Simulation summary

cerium tantalum oxide Ce6TaO12 [R-3, No. 148] by r²SCAN+U (remark: One compound that might be among its lowest competing phases, Ce16O27 (from the Materials Project, space group P1, with 86 atoms in its primitive cell), went uncalculated, so the energy above the hull may be too low) => energy above hull 0.0 meV/atom
Ca2Pd3Sb2 [C2/m] by DFT-r2SCAN => mean Bader charge (Ca) 1.40 e, mean Bader charge (Pd) -0.66 e, mean Bader charge (Sb) -0.41 e
Fr1 H2 N1 [P21/m, No. 11] by DFT-r2SCAN => volume 19.2 Å³ per atom
O1 Sb2 Sr1 Ti2 [P4/mmm, No. 123] by DFT-r2SCAN => electrons per atom (filled shells, O 2p) 4.9, band centre from the Fermi level (filled shells, O 2p) -6.13 eV